DFT results

With r2SCAN, we obtain for Si incorporated on the As sublattice (Si_As) (next to 4 Al) in Al₂BP₂As (P3m1) (1 out of 8) a unit-cell parameter a of 3.692 angstrom, a c of 18.63 angstrom, an average nearest-neighbor distance at the 4-coordinate dopant site of 2.382 angstrom and an atomic volume change ΔΩ/Ω0 of -0.272 %.

Calculations on Si incorporated on the Ge sublattice (Si_Ge) in NaGaGeS₄ (I-4) (1 out of 4) with HSE06 yield a unit-cell parameter a of 6.191 angstrom, a c of 8.920 angstrom, an average nearest-neighbor distance at the 4-coordinate dopant site of 2.133 angstrom and an atomic volume change ΔΩ/Ω0 of -0.753 %.

Calculations on H incorporated on the O sublattice (H_O) in anti-CdI2-type dititanium oxide (P-3m1) (1 out of 9) with r2SCAN yield a unit-cell parameter a of 2.959 angstrom, a c of 4.790 angstrom, an average nearest-neighbor distance at the 6-coordinate dopant site of 2.146 angstrom and an atomic volume change ΔΩ/Ω0 of -0.029 %.

With r2SCAN, we obtain for Zn incorporated on the Mg sublattice (Zn_Mg) in Mg₃La₃Au₂In (P31m) (1 out of 9) a unit-cell parameter a of 7.728 angstrom, a c of 4.539 angstrom, an average nearest-neighbor distance at the 12-coordinate dopant site of 3.277 angstrom and an atomic volume change ΔΩ/Ω0 of -1.024 %.

Calculations on Sc₄NiIn₃ (P4/mmm) with r2SCAN yield a unit-cell parameter a of 3.196 angstrom and a c of 16.19 angstrom.

With r2SCAN, we obtain for La incorporated on the Ba sublattice (La_Ba) in Ba₂BiTaO₆ (R-3) (1 out of 8) a unit-cell parameter a of 6.148 angstrom, a c of 14.54 angstrom, an average nearest-neighbor distance at the 3-coordinate dopant site of 2.426 angstrom and an atomic volume change ΔΩ/Ω0 of 0.583 %.

With r2SCAN, we obtain for LaY3O6 (R3) a unit-cell parameter a of 5.893 angstrom and a c of 15.16 angstrom.

With r2SCAN, we obtain for Ge incorporated on the Al sublattice (Ge_Al) in silver aluminum selenide (P3m1) (11.1% Ge doping) a unit-cell parameter a of 3.738 angstrom, a c of 7.131 angstrom, an average nearest-neighbor distance at the 6-coordinate dopant site of 2.667 angstrom and an atomic volume change ΔΩ/Ω0 of 0.799 %.

With r2SCAN, we obtain for Cl incorporated on the S sublattice (Cl_S) (site 2 of 6) in a sheet of ordered W₀.₈Mo₀.₂S₁.₂Te₀.₈ (1 out of 18) a unit-cell parameter a of 3.330 angstrom, a unit-cell parameter b of 28.78 angstrom, a thickness excluding van der Waals radii of 4.021 angstrom, an average nearest-neighbor distance at the 3-coordinate dopant site of 2.521 angstrom and an areal strain based on area per atom of 0.700 %.

Calculations on Cu incorporated on the Fe sublattice (Cu_Fe) in full-Heusler Co₂FeSi (1 out of 8) with PBEsol yield a unit-cell parameter a of 5.548 angstrom, an average nearest-neighbor distance at the 8-coordinate dopant site of 2.446 angstrom and an atomic volume change ΔΩ/Ω0 of -0.101 %.

Calculations on Nb incorporated on the Hf sublattice (Nb_Hf) in Hf₄InSn (P4/mcc) (1 out of 16) with r2SCAN yield a unit-cell parameter a of 6.898 angstrom, a c of 5.545 angstrom, an average nearest-neighbor distance at the 5-coordinate dopant site of 2.898 angstrom and an atomic volume change ΔΩ/Ω0 of -0.875 %.

With r2SCAN, we obtain for TaPt (P4/nmm) a unit-cell parameter a of 3.344 angstrom, a c of 5.976 angstrom, a density of 18.69 g/cm3, a nearest-neighbor distance averaged over all atoms of 2.691 angstrom and a closest atom–atom distance of 2.691 angstrom.

Calculations on Nb incorporated on the Si sublattice (Nb_Si) in beta-yttrium disilicate (C2/m) (1 out of 6) with HSE06 yield a unit-cell parameter a of 6.825 angstrom, a unit-cell parameter b of 9.104 angstrom, a c of 4.852 angstrom, an average nearest-neighbor distance at the 4-coordinate dopant site of 1.916 angstrom and an atomic volume change ΔΩ/Ω0 of 3.075 %.

With r2SCAN, we obtain for BaAuSn (P6₃/mmc) a unit-cell parameter a of 4.704 angstrom, a c of 10.08 angstrom, a density of 7.787 g/cm3, a nearest-neighbor distance averaged over all atoms of 3.046 angstrom and a closest atom–atom distance of 2.716 angstrom.

With r2SCAN, we obtain for Ag incorporated on the Ge sublattice (Ag_Ge) in ilmenite-type zinc metagermanate (R-3) (1 out of 8) a unit-cell parameter a of 5.007 angstrom, a c of 13.86 angstrom, an average nearest-neighbor distance at the 6-coordinate dopant site of 2.073 angstrom and an atomic volume change ΔΩ/Ω0 of 1.695 %.

With r2SCAN, we obtain for La₃PdAl₃Si₂ (P31m) a unit-cell parameter a of 7.225 angstrom and a c of 4.446 angstrom.

With r2SCAN, we obtain for In incorporated on the Te sublattice (In_Te) in α-tellurium dioxide (1 out of 8) a unit-cell parameter a of 4.970 angstrom, a c of 7.198 angstrom, an average nearest-neighbor distance at the 4-coordinate dopant site of 2.158 angstrom and an atomic volume change ΔΩ/Ω0 of -1.661 %.

Calculations on Sc incorporated on the Pt sublattice (Sc_Pt) in L12 TiPt₃ (8.33% Sc doping) with r2SCAN yield a unit-cell parameter a of 3.949 angstrom, an average nearest-neighbor distance at the 12-coordinate dopant site of 2.825 angstrom and an atomic volume change ΔΩ/Ω0 of 2.138 %.

Calculations on ScIn₃S₆ (R3) with r2SCAN yield a unit-cell parameter a of 6.571 angstrom and a c of 17.69 angstrom.

Calculations on PdAgS₄ (P2/c) with r2SCAN yield a unit-cell parameter a of 7.899 angstrom, a unit-cell parameter b of 4.053 angstrom and a c of 8.609 angstrom.

Calculations on Sr2NiAgAl4 (Pm) with r2SCAN yield a unit-cell parameter a of 4.188 angstrom, a unit-cell parameter b of 7.380 angstrom, a c of 6.146 angstrom, a density of 4.181 g/cm3, a nearest-neighbor distance averaged over all atoms of 2.644 angstrom and an average distance d_avg from Ag to the 6 nearest atoms of 2.639 angstrom.

Calculations on Bi incorporated on the Sb sublattice (Bi_Sb) in Ti₆CSb (R-3) (1 out of 4) with r2SCAN yield a unit-cell parameter a of 8.024 angstrom, a c of 7.034 angstrom, an average nearest-neighbor distance at the 12-coordinate dopant site of 2.977 angstrom and an atomic volume change ΔΩ/Ω0 of 0.666 %.

With r2SCAN, we obtain for Au₈Ag₃In₂ (Cmmm) a unit-cell parameter a of 7.813 angstrom, a unit-cell parameter b of 16.95 angstrom and a c of 3.933 angstrom.

Calculations on Hg3ZrSe2Cl6 (P21/c) with rVV10 yield a unit-cell parameter a of 6.550 angstrom, a unit-cell parameter b of 7.583 angstrom, a c of 13.37 angstrom and a conventional unit cell angle β of 92.96 degrees. Measurements on it find a = 6.633, c = 13.113 Å (diffraction, on the paper's own axes).

Calculations on Nb₁₆CuRh₁₅ (I4/mmm) with r2SCAN yield a unit-cell parameter a of 8.036 angstrom and a c of 15.44 angstrom.

With r2SCAN, we obtain for RbIrPoO6 (P312) a unit-cell parameter a of 5.429 angstrom, a c of 6.293 angstrom, a density of 6.024 g/cm3 and a nearest-neighbor distance averaged over all atoms of 2.059 angstrom.

Calculations on pyrite-type PbO2 (Pa-3) with r2SCAN yield a unit-cell parameter a of 5.366 angstrom.

Calculations on RbBeI₃ (C2/m) with HSE06 yield a unit-cell parameter a of 12.92 angstrom, a unit-cell parameter b of 10.25 angstrom, a c of 6.285 angstrom, a density of 3.813 g/cm3, a nearest-neighbor distance averaged over all atoms of 2.677 angstrom and a conventional unit cell angle β of 96.16 degrees.

Calculations on Y incorporated on the Nb sublattice (Y_Nb) in double perovskite strontium aluminum niobate (1 out of 4) with r2SCAN yield a unit-cell parameter a of 7.879 angstrom, an average nearest-neighbor distance at the 6-coordinate dopant site of 2.160 angstrom and an atomic volume change ΔΩ/Ω0 of 3.580 %.

With r2SCAN, we obtain for Cr incorporated on the Pd sublattice (Cr_Pd) (site 1 of 2) in Pd₃NiSe₄ (P4₂/m) (1 out of 12) a unit-cell parameter a of 6.742 angstrom, a c of 6.867 angstrom, an average nearest-neighbor distance at the 4-coordinate dopant site of 2.521 angstrom and an atomic volume change ΔΩ/Ω0 of 0.574 %.

With r2SCAN, we obtain for Ti incorporated on the Sc sublattice (Ti_Sc) (site 3 of 3) in Sc₅Pt₄Sn (P4/mmm) (1 out of 20) a unit-cell parameter a of 3.273 angstrom, a c of 17.43 angstrom, an average nearest-neighbor distance at the 13-coordinate dopant site of 3.053 angstrom and an atomic volume change ΔΩ/Ω0 of -0.684 %.

Calculations on Rh₇Ga (Fm-3m) with r2SCAN yield a unit-cell parameter a of 7.598 angstrom.